## triclinic AgZn2I5 [No. 1]
AM05+U results
electron effective mass m*: 0.33 m0

## trigonal MgCd2Hg3Te6 [No. 156]
HISS results
theoretical energy gap: 0.92 eV

## monoclinic Mg2V2O7 [No. 12]
r2SCAN meta-GGA results
remark: doubtful: two programs disagree under PBEsol
static dielectric constant: 40.5
experiment: Mg2V2O7 (P-1): static permittivity = 10.5 (polycrystal, microwave dielectric measurement)

## trigonal ordered Sn0.5Ge0.25Si0.25 [No. 156], +0.75% biaxial strain in the (11-20) plane
HSE06 hybrid DFT results
theoretical energy gap: 0.00 eV